Simulation summary

When Ti2Cu3 (space group P4/nmm) (+1.12% shear strain between [100] and [001]) is calculated with PBEsol+DMFT, the long-time d-shell moment in the paramagnet (maximum over sites) is 0.364 μB, the instantaneous d-shell moment (maximum over sites) is 1.697 μB and the quasiparticle mass enhancement 1/Z is 1.381.
We ran DFT-LDA on Ti₂Ni₂In (space group P4/mbm) and found that its DOS near EF (about ±0.2 eV) is 0.699 states/eV per atom.
We ran DFT-LDA on WMo₂Se₆ (space group P-6m2) and found that its calculated minimum direct energy gap is 1.369 eV.
We ran BEEF-vdW on Na₃VTe₄ (space group R3m) (at p = 4.5 GPa) and found that its mean atomic volume is 26.8 A^3/atom.
We ran GGA-PBEsol on BaZrV₂O₈ (space group P-3m1) and found that its electron effective mass is 1.07 m_e.
We ran GGA-PBEsol on BaFePtO₆ (space group P-31c) (magnetic ordering: ferromagnetic) and found that its ΔHf is -1.39 eV atom⁻¹.
When Ru3Ge (space group Fm-3m) is calculated with GAM, the mean atomic volume is 14.1 A^3/atom.
When Na₂InGaTe₄ (space group Pmm2) is calculated with SG4, the energy difference ΔE with respect to the I-42m ordered configuration is 4.413 meV atom⁻¹.
When Ca₄Ag₄Bi₃Sb (space group I4mm) is calculated with GGA-PBEsol, the mean atomic volume is 25.6 A^3/atom.
We ran AM05 on MoMnNi2 (space group I4/mmm) and found that its DOS near EF (about ±0.2 eV) is 0.845 states/eV per atom, its mean Fermi speed is 3.024 10⁵ m/s, its spin polarisation in the vicinity of the Fermi level is -18.70 % and its largest local spin magnetic moment μ_spin is 1.895 μB.
We ran r²SCAN on wurtzite-stannite Cu₂CdSiS₄ and found that its optical transition energy (median) is 5.816 eV.
When RuCu2Al3 (space group P-3m1) is calculated with vdW-DF-cx, the DOS near EF (about ±0.2 eV) is 0.306 states/eV per atom.
We ran TASK on Al₃N₂As (space group R32) and found that its electron effective mass is 0.75 m_e.
When Mg2CuF8 (space group C2/m) is calculated with GAM, the magnetic moment per atom is 0.09 μ_B/atom.
In experiments on Ca2NiN2 (I4/mmm), the volume is 15.56 Å³/atom (297 K, diffraction). When Ca₂NiN₂ (space group C2/m) is calculated with r2SCAN+rVV10, the mean atomic volume is 14.8 A^3/atom.
We ran r2SCAN+D3(BJ) on Cs₂UO₄ (space group I4/mmm) (+1.5% (001) biaxial strain) and found that its calculated minimum direct energy gap is 2.036 eV.